Calculated properties

[r²SCAN+rVV10] LiMn3Cl8 (C2/m) (remark: the magnetic order is undecided): magnetic moment = 0.00 μ_B/atom
[r²SCAN+U] lithium cobalt phosphate (No. 9): shear modulus μ = 28 GPa, Young's modulus of elasticity = 74 GPa [experiment: LiCoPO4 (Pnma): Young's modulus = 106 GPa (polycrystal, 98% dense, nanoindentation)]
[r²SCAN] delafossite CuAlO2 (R-3m): atomic volume = 9.9 Å³/atom [experiment: volume = 10.04 Å³/atom (diffraction)]
[r²SCAN0] LiMgGaF6 (No. 102): atomic volume = 10.3 Å³/atom